Simulation summary

| crystal | space group | system | method | remark | resistivity from phonons at 300 K (in the basal plane) [μΩ cm] | resistivity from phonons at 300 K (along c) [μΩ cm] | electron-phonon coupling constant λ | electrons' mean free path at 300 K [nm] | measured |
|---|---|---|---|---|---|---|---|---|---|
| IrCu3 | P-6m2 | - | r2SCAN meta-GGA | - | 8.306 | 11.65 | 0.433 | 9.521 | - |
| rhombohedral Mo2W3Ta2 | R-3m | - | r2SCAN meta-GGA | - | 5.141 | 6.432 | 0.195 | 20.82 | - |
| tetragonal CoB | I4_1/amd | - | DFT (PBEsol) | - | 37.63 | 66.59 | 0.383 | 2.887 | CoB (Pnma): resistivity = 76 μΩ cm (298 K) |
| hexagonal WTiCAs | P6_3mc | - | r2SCAN meta-GGA | - | 34.09 | 25.28 | 0.638 | 4.155 | - |
| trigonal MoNb5C3N3 | P3m1 | - | r2SCAN meta-GGA | - | 26.78 | 89.39 | 0.436 | 5.139 | - |
| tetragonal AgCd2Nb | P4/mmm | - | r2SCAN meta-GGA | - | 14.46 | 34.03 | 0.503 | 7.431 | - |
| NiAs-type TiAs | P63/mmc | at 4 GPa | r2SCAN meta-GGA | - | 45.22 | 20.44 | 0.332 | 4.223 | - |
| trigonal Zn2Ba3 | P-3m1 | - | DFT (PBEsol) | doubtful | 125.9 | 177.6 | 1.350 | 1.357 | - |
| PdNiSn4 | P4/mmm | on the lattice of PdAuSn4 | DFT (PBEsol) | - | 17.09 | 22.12 | 0.529 | 6.899 | - |
| TaNbWMo | P4mm | - | r2SCAN meta-GGA | - | 4.945 | 5.251 | 0.273 | 15.26 | - |
| tetragonal Pd2CaP2 | P4/mmm | - | r2SCAN meta-GGA | - | 23.32 | 20.87 | 0.576 | 9.562 | Pd2CaP2 (I4/mmm): electron–phonon coupling constant = 0.46 (single crystal, by McMillan's formula) |
| tetragonal CuPt5 | P4/mmm | with the lattice vectors of Au5Cu | DFT (PBEsol) | - | 20.56 | 27.61 | 0.532 | 4.414 | - |
| hexagonal AlHf4C2Se | P-6m2 | - | r2SCAN meta-GGA | - | 13.92 | 35.23 | 0.155 | 19.18 | - |
| rhombohedral Al5Ti | R-3c | - | DFT (PBEsol) | - | 31.68 | 51.36 | 0.419 | 4.878 | - |
| hexagonal WZrTiN3 | P-6 | with the lattice vectors of TiNbWN3 | r2SCAN meta-GGA | - | 31.05 | 41.19 | 0.398 | 4.933 | - |
| trigonal ScYCSe | P-3m1 | - | DFT (PBEsol) | doubtful | 73.65 | 176.2 | 0.215 | 9.698 | - |